Calculated properties

Crystal & Space group & Case & Method & Remark & Result & experimental value \\
\hline
ZrPtS$_{4}$ & P2/m & +2% [001] uniaxial strain & PBE+D3(BJ) & without LO-TO splitting & highest optical phonon frequency at Γ 336 1/cm & - \\
ordered ZnS$_{0.5}$Se$_{0.5}$ & P3m1 & - & GGA-PBE & - & average volume per atom 21.9 Å³ per atom & - \\
ordered TiS$_{1.25}$Se$_{0.75}$ & P3m1 & P3m1 atomic arrangement with 10% mixed pairs & rev-vdW-DF2 & - & electronic density of states near the Fermi level (within about 0.4 eV) 0.417 states/eV per atom & - \\
ZnCdSb2O7 & Imma & - & GGA-PBEsol & - & computed min. direct gap 0.861 eV & - \\
BaGeO2 & - & sheet, on the lattice of PbGeO2 & r²SCAN & - & ionization energy 3.17 eV & - \\
SrHgPBr & Pmm2 & -2% [010] uniaxial strain & MACE-MPA-0+D3(BJ) (machine-learned potential) & - & average volume per atom 30.0 Å³ per atom & - \\
ordered Sn$_{0.25}$Si$_{0.75}$O$_{2}$ & C2 & +1% [001] uniaxial strain & LDA & - & orientationally averaged effective hole mass (harmonic average) 3.362 mₑ; strain energy per atom -0.032 meV/atom; axial stress under uniaxial loading (tensile positive) 0.352 GPa & - \\
WZrS$_{2}$Te$_{2}$ & Pm & - & optB88-vdW & - & electronic density of states near the Fermi level (within about 0.4 eV) 0.315 states/eV per atom & - \\
TiTaO$_{4}$ & Cmmm & fixed YTaO$_{4}$ cell & WC & - & electronic density of states near the Fermi level (within about 0.2 eV) 0.640 states/eV per atom; spin polarization P close to the Fermi level 84.57 %; maximum spin magnetic moment on a single atom 0.780 Bohr magnetons & - \\
ordered In$_{0.5}$Al$_{0.5}$N & P3m1 & -0.5% [0001] uniaxial strain & GGA-PBEsol & - & average Poisson strain 0.132 % & - \\
Hf$_{4}$CP$_{4}$ & I4/mmm & ε$_{biax}$ = -3.6% in the (001) plane & GGA-PBEsol & - & lattice constant a 4.390 Å; unit-cell parameter c 21.13 Å; crystallographic density D$_{x}$ 6.931 g/cc; mean nearest-neighbour distance 2.398 Å; shortest bond length from Hf to its first coordination sphere 2.195 Å; longest Hf–X distance (X = first-shell neighbor) 2.520 Å & - \\
WMoS2Se2 & P3m1 & - & HSE06@PBE & doubtful: the step to a band edge, which was taken from another method's bands, may not hold here & computed energy gap 0.60 eV & WMoS2Se2 (alloy, P63/mmc): optical gap 1.74 eV (nanostructure, UV-Vis absorbance) \\
B2 ruthenium aluminide & Pm$\bar{3}$m & ε$_{biax}$ = -2.4% in the (001) plane & MACE-MPA-0 (machine-learned potential) & - & lowest q = 0 optical phonon frequency ν$_{opt}$ (minus sign if imaginary) 304.7 1/cm & - \\
GeSi2N4 & P21/m & +2% biaxial strain in the (001) plane & GFN1-xTB (tight binding) & - & average volume per atom 12.1 Å³ per atom & - \\
RuTaO4 & Cmmm & at 15 GPa & GGA-PBEsol & - & average volume per atom 10.5 Å³ per atom & - \\
Mg2HfSiO6 & R3 & +2.4% uniaxial strain along [0001] & GGA-PBE & - & lattice constant a 5.074 Å; unit-cell parameter c 14.00 Å; crystallographic density D$_{x}$ 5.604 g/cc; mean nearest-neighbour distance 1.902 Å; shortest bond length from O to its first coordination sphere 1.790 Å; longest O–X distance (X = first-shell neighbor) 2.192 Å & - \\